Computed values

- Ta in Im-3m, (111) surface, 5.7 Å film: LDA N(E) within ~0.2 eV of EF 1.088 states/eV per atom
- RuCoSi2 in P21, (100) surface, 4.6 Å film: PBE work function 4.58 eV
- CsMnSb (cesium manganese antimonide) in P4/nmm, #129, neutral antimony-site vacancy, 24-atom cell: PBEsol mean outward relaxation of the nearest neighbours around the defect -0.261 angstrom, maximum host-atom displacement 0.329 angstrom
- Ti₅VC₆ (titanium vanadium carbide) in C2/m, #12, (010) slab, 9.0 Å film: PBE work function 3.33 eV
- Cs₄PF in Pmn2₁, #31: WC (remark: doubtful) N(E) within ~0.4 eV of EF 0.172 states/eV per atom
- SrZrO₂ (strontium zirconium oxide) in R3m, #160, (112̄0) slab, 7.3 Å film: PBEsol electron affinity 2.51 eV
- Mg2HfSiAs4 in I-4: SevenNet-l3i5 (machine-learned potential) bulk modulus K 53 GPa
- ZrSiS in Cmme, Se substituting for S, under +1.6% of biaxial strain in the (110) plane, 1 in 8: PBE (remark: doubtful: it includes the strain energy of another functional's geometry) substitutional energy 0.61 eV
- MgZnO₂ (magnesium zinc oxide) in P3m1, #156, (112̄0) slab, 9.8 Å film: PBEsol average nearest-neighbor distance 1.929 angstrom, film thickness t from the outermost nuclear positions 8.233 angstrom, min. internuclear distance 1.869 angstrom
- defect chalcopyrite HgGa₂S₄, mercury-site indium, 1 in 5: SevenNet-l3i5 (machine-learned potential) substitutional energy -0.76 eV
- GeSiO₄ in Cmmm, #65, (100) slab, 12.3 Å film: PBEsol+D3(BJ) theoretical minimum vertical band gap 2.358 eV
- Pt3LiPd in P2/m: LAK theoretical VBM–CBM gap 0.00 eV
- Al₆CoNi₂ intermetallic in P3̄1m, #162: PET-OMat-S (machine-learned potential) isotropic shear modulus μ (Hill approximation) 43.56 GPa, Young's modulus (Voigt–Reuss–Hill average) 116.0 GPa, largest normal-mode wavenumber at the simulation cell's Brillouin-zone center 349.1 1/cm, ΔE_mix vs. P3̄m1 Al₂Ni and P3̄m1 Al₂Co 9.081 meV per atom, νH 0.332, aggregate compressional wave velocity VP 6.180 km s⁻¹
- InGa₅As₆ (indium gallium arsenide) in Pm, #6: MACE-MPA-0 (machine-learned potential) isotropic shear modulus μ (Hill approximation) 27.89 GPa, Young's modulus (Voigt–Reuss–Hill average) 72.24 GPa
- PaPt₃ intermetallic in P6₃/mmc, #194, (0001) slab, 7.5 Å film: PBEsol N(E) within ~0.2 eV of EF 0.970 states/eV per atom
- zinc blende HgSe, (110) slab, 8.9 Å film: PBE+D3(BJ) theoretical VBM–CBM gap 0.59 eV; vs measured: bulk HgSe (F-43m): band gap = 0.0 eV (zero-gap material)
- rutile GeO₂, (110) slab, 12.7 Å film: PBEsol (remark: doubtful: it includes the strain energy of another functional's geometry) specific surface energy 1.11 J m⁻²
- AlB2-type YB2 in P6/mmm, La substituting for Y, 1 in 8: LDA N(E) within ~0.4 eV of EF 0.394 states/eV per atom
- CrOCl in Pmmn, sheet, 1 layer: rVV10 ionization potential (IP) 5.90 eV
- Ca₂PbO₄ (calcium lead oxide) in Pbam, #55, (010) slab, 19.8 Å film: PBE average nearest-neighbor distance 2.236 angstrom, film thickness t from the outermost nuclear positions 18.63 angstrom, min. internuclear distance 2.147 angstrom
- YNbO₄ (yttrium niobium oxide) in P2/c, #13, (001) slab, 5.3 Å film: HSE06@PBE theoretical minimum vertical band gap 6.043 eV; vs measured: bulk YNbO4 (monoclinic fergusonite, C2/c): band gap = 4.55 eV (powder, UV-vis diffuse reflectance)
- LaSi₂TaO₈ in I4̄m2, #119: PBEsol (remark: without LO-TO splitting) highest optical phonon frequency at Γ 1033 1/cm
- BaSrZrGeO₆ in F4̄3m, #216, neutral strontium-site vacancy, 40-atom cell, from the pure elements: TPSS (remark: doubtful: it includes the strain energy of another functional's geometry) E_form 8.54 eV
- Si4CGe3 in Amm2, Al substituting for Si (next to 2 C), 1 in 16: PBE N(E) within ~0.4 eV of EF 0.149 states/eV per atom